Calculated properties

Formula  Symmetry  Case  Method  Remark  Result  lab value
CH$_4$N$_2$Te  P2$_1$2$_1$2  -  TASK  -  electron effective mass 1.22 m₀  -
FePdB$_2$  Imma  -  MACE-MPA-0 (machine-learned potential)  -  formation energy from the elements -0.07 eV atom⁻¹  -
TiIn$_7$  Fm$\bar{3}$m  -  r²SCAN  -  volume per atom 23.5 Å³ per atom  -
Ag8Al  I4/mmm  -  SOGGA11  -  formation energy from the elements -0.03 eV atom⁻¹  -
Pd$_3$NiCu$_2$  P4/mmm  -  DFT-LDA  -  net spin moment 0.21 μ_B/atom  -
defect chalcopyrite CdAl2S4  I-4  -  DFT-LDA  -  volume per atom 21.3 Å³ per atom  volume 22.82 Å³/atom (diffraction)
BaNbS3  Pm-3m  +1.5% biaxial strain in the (001) plane  MS-PBEl  -  near-Fermi-level density of states (DOS, window half-width ≈ 0.2 eV) 0.292 states/eV per atom; E(ε) − E(0) 4.477 meV atom⁻¹; avg. in-plane stress (+ = tension) 2.231 GPa  -
LiSc$_2$OsO$_6$  P2$_1$/c  -  PBEsol+SOC  -  net spin moment 0.27 μ_B/atom  -
TiTaIrNi5  Pmm2  -0.5% biaxial strain in the (010) plane  GGA-PBEsol  -  computed band-gap energy 0.00 eV  -
Ba$_4$Mo$_2$SO$_7$  C2/m  -  r2SCAN+rVV10  -  formation energy from the elements -2.49 eV atom⁻¹  -
In$_2$Al$_5$P$_3$As$_4$  R3m  under an applied pressure of 4 GPa  EV93  -  hole eff. mass (directional harmonic avg.) 0.323 m₀  -
TiMnRh$_2$  P4/mmm  -  MACE-MPA-0 (machine-learned potential)  not the ground state  lowest zone-center optical phonon frequency (negative if imaginary) 130.3 cm-1  -
CSi7  I-42m  -  CHGNet 0.3.0 (machine-learned potential)  without LO-TO splitting  top zone-centre optical mode 553 cm-1  -
Y3Cu2In3  P-62m  -  GGA-PBEsol  -  near-Fermi-level density of states (DOS, window half-width ≈ 0.2 eV) 0.602 states/eV per atom  -
In5Ga3As8  Pmm2  -  GGA-PBEsol  -  formation energy from the elements -0.22 eV atom⁻¹  -
ordered Mn$_3$Si$_{1.5}$Ge$_{0.5}$  R3m  under an applied pressure of 6 GPa  SOGGA  -  near-Fermi-level density of states (DOS, window half-width ≈ 0.2 eV) 0.921 states/eV per atom; spin polarization near the Fermi level 62.86 %; maximum spin magnetic moment on a single atom 1.001 μ_B  -